Calculated properties

We ran r2SCAN on Ag5CuSn2 in Pm (+1.6% isotropic strain within the (001) plane) and found that its volume per atom is 18.3 Å³ per atom.

When Pb2HfTiO6 in Pmm2 is calculated with SevenNet-l3i5 (machine-learned potential) (remark: without LO-TO splitting), the highest optical phonon frequency at Γ is 688 cm^-1.

We ran PET-OMat-S (machine-learned potential) on Li2AgAlN2 in Pmn2_1 (at 3 GPa) and found that its volume per atom is 10.4 Å³ per atom.

When ScSi2TaO8 in I-4m2 is calculated with LDA, the E_f is -3.38 eV/atom.

When α-Bi2O3 in P21/c (-3% biaxial strain in the (010) plane) is calculated with PBEsol, the hole effective mass (harmonic mean over directions) is 1.245 mₑ, the E_strain is 14.25 meV per atom and the mean in-plane stress (negative in compression) is -4.617 GPa.

When rhombohedral CsGeBr3 in R3m (-1% biaxial strain in the (0001) plane) is calculated with GW (G0W0 from PBE), the calculated min. direct gap is 2.617 eV.

When WMoTe4 in P-6m2 is calculated with rev-vdW-DF2, the energy difference ΔE with respect to the P-3m1 ordered configuration is -0.005 meV per atom.

When MgLaYO4 in I4mm is calculated with LDA (remark: doubtful: it includes the strain energy of another functional's geometry), the E_f is -3.35 eV/atom.

We ran PBE on CdZn3O4 in Pm (-3% isotropic strain within the (001) plane) and found that its first-shell Cd bond distance (max.) is 2.234 Å and its lattice strain perpendicular to the (001) planes is 3.407 %.

We ran MACE-MPA-0+D3(BJ) (machine-learned potential) on CdInAlO4 in R3m (+0.8% isotropic strain within the (11-20) plane) and found that its volume per atom is 12.5 Å³ per atom.

We ran HSE06@PBE on GeSiN2O in Cm and found that its calculated min. direct gap is 4.929 eV.

As measured, unstrained TiO2 (P42/mnm) has a volume of 10.41 Å³/atom (diffraction). We ran PBEsol on TiO2 in P3_221 ([1-100] axis strained uniaxially by +0.8%) and found that its volume per atom is 19.7 Å³ per atom.

When BiVSe4 in Cm is calculated with PBE, the volume per atom is 26.4 Å³ per atom.

When SrLaGaO4 in I4mm (+2% uniaxial strain along [110], other dimensions held) is calculated with PBEsol, the electron effective mass is 0.66 mₑ.

We ran rev-vdW-DF2 on NbMoTe4 in P-6m2 (+3.6% isotropic strain within the (0001) plane) and found that its lattice strain perpendicular to the (0001) planes is -1.753 %.

We ran LDA on K2BiAsSnS6 in P3 and found that its volume per atom is 25.2 Å³ per atom.

We ran PET-MAD-S 1.6 (machine-learned potential) on PbAlS2F in P4/mmm (remark: without LO-TO splitting) and found that its highest optical phonon frequency at Γ is 436 cm^-1.

When SnGeSi2O8 in P3m1 is calculated with r2SCAN, the volume per atom is 20.4 Å³ per atom.

We ran r2SCAN on PbSnGe2 in P3m1 (remark: doubtful: it includes the strain energy of another functional's geometry) and found that its E_f is 0.15 eV/atom.

Experimentally, unstrained MgGeO3 (Pbca) has an optical gap of 5.68 eV (polycrystal, 295 K, diffuse reflectance). We ran HSE06@PBE on MgGeO3 in R-3 (at the lattice parameters of MgSiO3) and found that its calculated band gap Eg is 6.59 eV.

In the lab, CaF2 (Fm-3m) shows a smallest direct gap of 12.1 eV (far-UV reflectance). When CaF2 in P4/mmm is calculated with PBE+D4, the calculated min. direct gap is 5.597 eV.

When B27 TiSi is calculated with PBEsol, the electronic DOS in a window of about ±0.2 eV centered on the Fermi energy is 0.298 states/eV per atom.

When NaAgCl2 in P-3m1 (-2.25% biaxial strain in the (0001) plane) is calculated with PBEsol, the lattice strain perpendicular to the (0001) planes is 2.985 %.

When NaLiP2Se4 in Cm is calculated with PET-OMat-S (machine-learned potential) (remark: without LO-TO splitting), the highest optical phonon frequency at Γ is 404 cm^-1.

When Cs3RbFeO3 in P-1 is calculated with r2SCAN, the maximum atom-resolved spin moment is 3.500 μ_B.

When HfSnTe2Se2 in C2 ([100] axis strained uniaxially by +0.75%) is calculated with PET-MAD-S 1.6+D3(BJ) (machine-learned potential), the volume per atom is 34.8 Å³ per atom.

When TiNb in I41/amd is calculated with PBEsol, the lattice constant a is 6.462 Å, the lattice parameter c is 6.493 Å, the density ρ is 6.897 g/cm3 and the mean nearest-neighbor separation is 2.803 Å.

We ran PET-OMAD-S (machine-learned potential) on InGaAl2N4 in P3m1 (+0.5% uniaxial strain along [1-100]) and found that its E_strain is 0.201 meV per atom and its applied uniaxial stress (σ > 0 for tension) is 1.135 GPa.

When CrAlHfN3 in I4mm is calculated with MACE-MPA-0 (machine-learned potential), the volume per atom is 9.9 Å³ per atom.

We ran LDA on HfSi3O8 in R3m and found that its calculated min. direct gap is 4.450 eV.

We ran LDA on Sb in P6_3/mmc (remark: doubtful: it includes the strain energy of another functional's geometry) and found that its total-energy difference E − E_Pm-3m is 234.1 meV per atom.

When L12 Ni3Pt in Pm-3m is calculated with PBEsol, the electronic DOS in a window of about ±0.2 eV centered on the Fermi energy is 1.628 states/eV per atom, the electron spin polarization in an energy window around EF is -64.36 %, the G_Hill is 102.4 GPa, the Young's modulus (Voigt–Reuss–Hill average) is 268.4 GPa, the elastic modulus C11 is 319.9 GPa and the elastic modulus C12 is 194.3 GPa.